DFT results

At the r²SCAN level, hexagonal AgAuIn₂O₄ (11-20) in P-6m2 (d_slab = 4.9 Å) shows an IP of 4.67 eV. According to PBE+D3, a free-standing 2D crystal of trigonal ordered In₀.₅Ga₀.₅S in P-3m1 (2 ML) has an IP of 5.89 eV. At the LAK level, zinc-blende AlSb (110) (d_slab = 10.9 Å) shows an IP of 5.05 eV. When it is measured, the ionisation energy is 5.22 eV ((110) face). According to AM05, beta-BaZn₂As₂ (101) in I4/mmm (d_slab = 7.8 Å) has an IP of 4.29 eV. According to GGA-PBE, tetragonal SiO₂ (110) in I-4 (d_slab = 12.5 Å) has an IP of 8.11 eV. Experiment gives SiO2 (amorphous) an ionisation energy of 9.4 eV. At the HSE06@PBE level, the (0001) surface of GaAlO3 in R-3 (17.9 Å film) shows an IP of 7.87 eV. At the DFT-LDA level, a thin (11-20)-oriented layer of RbSrCO₃F (roughly 8 Å in thickness, outermost O sites occupied by Se) shows an IP of 5.22 eV. At the DFT-LDA level, rhombohedral AlBNAs (11-20) in R3m (d_slab = 9.8 Å) shows an IP of 4.92 eV. According to GGA-PBEsol, the (100) surface of LiCuO2 in C2/m (10.0 Å film) has an IP of 6.06 eV. At the HSE level, the (11-20) surface of Hg2SSe in P3m1 (8.5 Å film) shows an IP of 6.07 eV. According to r²SCAN, orthorhombic In₃PAsSb (010) in Imm2 (d_slab = 8.7 Å) has an IP of 4.90 eV. According to r²SCAN, tetragonal Sc₂S₂Se (100) in I-4m2 (d_slab = 11.3 Å) has an IP of 6.01 eV.